We ran EAM (force field) on Fe4CoNi2 in R-3m and found that its volume is 12 Å³ per atom. We ran DFT-LDA on vacancy-ordered double perovskite Cs2SnCl6 in Fm-3m and found that its volume is 28 Å³ per atom. In the lab, it shows a volume of 30.97 Å³/atom (diffraction). We ran MACE-MPA-0 (machine-learned potential) on AuZn2Ga2 in Ccc2 (-0.5% biaxial strain in the (010) plane) (remark: doubtful: it relaxed to a cell whose proportions differ from the given one's by over 8%) and found that its volume is 18 Å³ per atom. We ran MACE-MPA-0+D3(BJ) (machine-learned potential) on ordered HfS0.5Se1.5 in #156 ((0001) in-plane biaxial strain of -1%) and found that its volume is 23 Å³ per atom. When the Gd-Ir compound GdIr3 in #221 is calculated with PET-OMat-S (machine-learned potential), the volume is 17 Å³ per atom. When HfGe4SiN8 in #160 ((10-10) in-plane biaxial strain of -0.8%) is calculated with r²SCAN, the volume is 10 Å³ per atom. When FeAs2 in Pnnm is calculated with GGA-PBEsol, the volume is 15 Å³ per atom. When FeAs2 (Pnnm) is measured, the volume is 15.24 Å³/atom (diffraction). When WMoN2 in P3m1 (+0.75% biaxial strain in the (11-20) plane) is calculated with SevenNet-0 (machine-learned potential), the volume is 12 Å³ per atom. When ScCdInO4 in R3m is calculated with GGA-PBE, the volume is 14 Å³ per atom. We ran PET-OMAD-S (machine-learned potential) on AgCuAs2S2 in Pmn21 (-0.5% uniaxial strain along [100]) and found that its volume is 21 Å³ per atom. We ran GGA-PBEsol on CuAu-ordered In0.5Ga0.5P in #115 and found that its volume is 23 Å³ per atom. We ran PBE+D3(BJ) on AlB5P6 in #38 (external pressure of 1 GPa) and found that its volume is 16 Å³ per atom.